At the r2SCAN meta-GGA level, CuZr₃ (No. 221) ([111] axis strained uniaxially by -1.5%) shows a volume per atom of 20 Å3/atom.
According to DFT (PBEsol), IrNiSi2 (Pmn21) has an electronic density of states near the Fermi level (within about 0.2 eV) of 0.173 states/eV per atom.
At the DFT (PBE) level, WSbBi (No. 31) shows a calculated bandgap of 0.0 eV.
At the HSE06 hybrid DFT level, Au₂LiNaSe₂ (No. 99) shows a calculated bandgap of 0.2 eV.
According to DFT-LDA, Ga4TeSe2S (P3m1) has a volume per atom of 24 Å3/atom.
At the DFT (PBEsol) level, Sn₂Ge₃Si₃ (No. 8) ([100] axis strained uniaxially by +2.4%) shows a length of lattice vector a of 27.48 angstrom, a b of 4.082 angstrom, a lattice constant c of 7.086 angstrom, a crystallographic density Dx of 4.532 g cm⁻³, a ⟨dNN⟩ of 2.455 angstrom and a minimum first-shell distance around Sn of 2.549 angstrom.
At the DFT (PBEsol) level, wurtzite SiC ((0001)-plane biaxial strain: -0.75%) shows a frequency of the lowest Γ-point optical mode (negative values denote imaginary frequencies) of 251.6 cm-1.
According to DFT (PBEsol), a two-dimensional crystal of Fe₂PCl (remark: doubtful) has an electron work function of 5.4 eV.
According to DFT (PBEsol), Ti₂ZrTaSi₄ (No. 47) has an electronic density of states near the Fermi level (within about 0.2 eV) of 0.567 states/eV per atom.
According to PET-MAD-S 1.6 (machine-learned potential), Zr7Nb2 (P-6m2) has a G_Hill of 39.33 GPa, a polycrystalline Young's modulus (Hill) of 104.0 GPa, an elastic stiffness c11 of 173.2 GPa, an elastic stiffness c12 of 83.27 GPa, an elastic stiffness c13 of 45.17 GPa and an elastic stiffness c33 of 183.2 GPa.
According to HSEsol, a two-dimensional crystal of TiF₃ (+1% equibiaxial in-plane strain) has a maximum local spin moment of 0.931 μ_B.
According to GW (G₀W₀@PBE), HfPtSi (F-43m) (on the lattice of TiPtSi) has a calculated bandgap of 1.9 eV.
According to DFT (PBE), VScGe₄ (No. 22) ((010)-plane biaxial strain: +1%) has a length of lattice vector a of 5.148 angstrom, a b of 8.700 angstrom, a lattice constant c of 9.018 angstrom, a crystallographic density Dx of 6.354 g cm⁻³, a ⟨dNN⟩ of 2.694 angstrom and a minimum first-shell distance around V of 2.700 angstrom.
At the rev-vdW-DF2 level, fluorite CdF₂ (No. 225) (cell parameters taken from CaF₂) shows a hole eff. mass (directional harmonic avg.) of 2.741 m0.
Experiment gives BiVO4 (Pbcn) at ambient pressure a volume of 13.46 Å³/atom (diffraction). At the DFT (PBE) level, BiVO4 (I-4m2) (at 5 GPa) shows a volume per atom of 14 Å3/atom.
According to DFT-LDA, TiWC₂ (No. 25) has an electronic density of states near the Fermi level (within about 0.2 eV) of 0.840 states/eV per atom and a Fermi-surface average of vF of 2.669 10⁵ m/s.